Task: estimate the GGA-PBEsol result for CuAl2-type FeSn2 (remark: not the ground state).
Answer: volume 18.1 Å³/atom
In experiments on it, the volume is 18.92 Å³/atom (295 K, diffraction).

Q: What does GGA-PBEsol give for ordered PbSnSeS0.5Te0.5 (space group Cm) (under biaxial strain of +2% in the (001) plane)?
A: The volume is 28.4 Å³/atom.

Task: estimate the HSE result for Ge1 Mn4 Pd4 (space group I4/mmm) (remark: not the ground state).
Answer: volume 15.5 Å³/atom

Q: What does GGA-PBEsol give for Ag1 Cl6 Fr2 In1 (space group Fm-3m)?
A: The volume is 28.4 Å³/atom.

Q: What does DFT-LDA give for ordered Si0.75Ge0.25C (space group P-43m)?
A: The volume is 10.6 Å³/atom.

Task: estimate the SCAN+rVV10 result for As1 In4 N2 P1 (space group I-4).
Answer: volume 20.3 Å³/atom

Task: estimate the PET-OMAD-S (machine-learned potential) result for Cl1 Li1 Mg1 Se1 (space group R3m).
Answer: volume 24.0 Å³/atom

Q: What does r²SCAN+D3(BJ)-ATM give for O1 Se3 Te1 (space group P1) (under biaxial strain of +1% in the (010) plane)?
A: The volume is 26.4 Å³/atom.

Q: What does rVV10 give for Br2 Hf1 Se2 (space group P-1)?
A: The volume is 28.0 Å³/atom.

Task: estimate the r²SCAN+D3(BJ) result for As2 S2 Se1 (space group R3m).
Answer: volume 21.0 Å³/atom

Task: estimate the DFT-LDA result for Cd3Sc3As3SeS2 (space group Cm).
Answer: volume 26.1 Å³/atom

Task: estimate the GGA-PBEsol result for Ba2 La1 Se6 Ta1 (space group R-3).
Answer: volume 29.7 Å³/atom

Task: estimate the GGA-PBEsol result for Ba6In4AsP7 (space group P1).
Answer: volume 29.5 Å³/atom

Q: What does HSE give for Cs2 Hg1 Se4 Si1 (space group I-42m)?
A: The volume is 33.2 Å³/atom.

Task: estimate the HSE06+D3(BJ) result for Re2 S5 Te1 W1 (space group P3m1).
Answer: volume 17.4 Å³/atom

Task: estimate the HSE result for Bi1 Cl1 Sr2 (space group R-3m).
Answer: volume 36.2 Å³/atom